At the r²SCAN+SOC level, the (110) TiTa2Ru4Al surface (space group P4/mmm, tetragonal) (6.6 Å film) (remark: doubtful: it includes the strain energy of another functional's geometry) shows a specific surface energy of 2.56 J/m².

At the DFT-PBEsol level, Ni5Sn (space group R32, rhombohedral) shows a DOS within ~0.4 eV of EF of 1.514 states/eV per atom, a spin polarization around the Fermi energy of -5.99 % and a maximum local spin moment of 0.096 μ_B.

At the DFT-PBEsol level, a (11-20) film of TiAuAl (about 9 Å thick, with In for the outermost Al) shows a vacuum work function of 4.56 eV.

According to DFT-PBEsol, Mn substituting for Rh in CrRh2Se4 (space group P-1) (1 in 8) has an energy of substitution of 0.09 eV.

According to DFT-PBEsol, a tantalum atom occupying a molybdenum lattice site (8-fold site) in V4Mo3Co (space group P4/mmm, tetragonal) (1 in 12) has an energy of substitution of 0.25 eV.

According to DFT-r2SCAN, HfTi2MoC2N2 (space group C2, monoclinic) has a lattice parameter a of 6.177 Å, a lattice parameter b of 8.805 Å, a lattice parameter c of 4.381 Å, a mass per unit volume of 8.338 g/cm^3, a mean nearest-neighbour distance of 2.136 Å and an avg. distance from Ti to its 6 NNs of 2.175 Å.

Experiment gives BaIn2O4 (monoclinic, P21/c) a band gap of 2.8 eV (powder, diffuse reflectance). According to DFT-HSE06, BaIn2O4 (space group P2_1/m, monoclinic) has a calculated band gap of 3.74 eV.

According to DFT-HSE06, the (100) surface of Cu2MnSiS4 (space group I-42m) (5.3 Å film) has a net magnetic moment μ of 0.62 μB per atom.